Fe7O9F3 in P1 by r2SCAN+U → decomposition energy ΔEd (compound minus competing phases) 26 meV atom⁻¹
TlReO4 in I41/a by HSE06 → computed band-gap energy 3.8 eV
MoTe in P63/m by HSE06 → computed band-gap energy 0.0 eV
Fe11NaO17 in R3m by r2SCAN+U → mass density 4.16 g/cm3, decomposition energy ΔEd (compound minus competing phases) 40 meV atom⁻¹
orthorhombic Ca2Si by PBEsol → volume 27 A^3/atom
CoFeMoP in I-42m by PBE → volume 12 A^3/atom
Na2GeP2 in Ibam by DD-RSH-CAM with spin-orbit coupling → computed band-gap energy 1.8 eV
SrP in P-62m by r²SCAN → r2SCAN electronic dielectric constant 6.64
BaBe2Si2O7 in Pmn21 by r²SCAN → volume 11 A^3/atom [experimental value: volume = 11.17 Å³/atom (diffraction)]
Se8IBr in P1 by rev-vdW-DF2 → magnetic moment 0.0 μ_B/atom
BAsO3 in Fdd2 by r²SCAN → mass density 2.53 g/cm3, decomposition energy ΔEd (compound minus competing phases) 66 meV atom⁻¹, atomization energy per atom 5.36 eV per atom
Hg4TeI2 in Fmm2 by rev-vdW-DF2 → ΔEf -0.1 eV per atom
Cs2AgSbCl6 double perovskite in Fm-3m by HSE06, on r2SCAN+rVV10's cells → dE_g/dP (HSE06) -82.3 meV per GPa
NaMnN2 in I-42d by r²SCAN → magnetic moment 0.0 μ_B/atom
GdCoC2 in Amm2 by r²SCAN → mass density 8.15 g/cm3, decomposition energy ΔEd (compound minus competing phases) 14 meV atom⁻¹, atomization energy per atom 6.33 eV per atom, DOS at EF 0.32 per eV per atom
WAgF8 in P21/m by r2SCAN+U → largest atom-resolved magnetic moment 0.49 Bohr magnetons, μ0M 0.00 T, energy of the lowest non-ferromagnetic order relative to the ferromagnetic state -89.9 meV per magnetic atom
NaAlF4 in Cmcm by HSE06 → ΔEf -3.5 eV per atom
Ni2CuB in Cmcm by r²SCAN → mass density 8.45 g/cm3, decomposition energy ΔEd (compound minus competing phases) 85 meV atom⁻¹, atomization energy per atom 4.98 eV per atom, DOS at EF 0.48 per eV per atom
Zn2CoZr3 in P4/mmm, no spin by r²SCAN → volume 17 A^3/atom
alpha-MnSe in Fm-3m by r2SCAN+rVV10 → largest atom-resolved magnetic moment 4.35 Bohr magnetons, μ0M 0.00 T, energy of the lowest non-ferromagnetic order relative to the ferromagnetic state -100 meV per magnetic atom
Mo2ZnN in P-3m1 by r²SCAN → mass density 8.92 g/cm3, atomization energy per atom 4.60 eV per atom, DOS at EF 0.49 per eV per atom
Li3Zr6Cl11 in P-3m1 by r²SCAN → volume 21 A^3/atom
GdFe3(BO3)4 in R32 by r2SCAN+U → computed minimum direct band gap 2.67 eV
CrZnF5 in C2/c by r2SCAN+U (remark: the magnetic order is undecided) → magnetic moment 0.4 μ_B/atom